Within LDA, SnSi4C5 (P3m1) ((0001) in-plane biaxial strain of +1.5%) is found to have a computed electronic band gap of 1.0 eV.

Within PBEsol, NbN (P63mc) (remark: without LO-TO splitting) is found to have a highest phonon wavenumber at q = 0 (without LO–TO splitting) of 636 cm⁻¹.

Within PBEsol, α-CaF2 is found to have an average volume per atom of 13 Å³/atom. Experiment gives it a volume of 13.59 Å³/atom (diffraction).

Within PBE, SnSi3C4 (Amm2) is found to have a distance from Si to its farthest first-shell neighbor of 2.002 Å.

Within PBEsol, TiSi3O8 (R3m) is found to have a heat of formation of -2.9 eV/atom.

Within GW (G0W0@LDA), Cu4OS (P-43m) (uniaxially strained by +2% along [111]) is found to have a computed electronic band gap of 1.7 eV.

Within HSE06@PBE, Sr2AlTaO6 (C2/m) is found to have a computed electronic band gap of 5.5 eV.

Within PBE, CrF2 (P21/c) (uniaxially strained by +2.25% along [100]) is found to have a computed electronic band gap of 0.8 eV.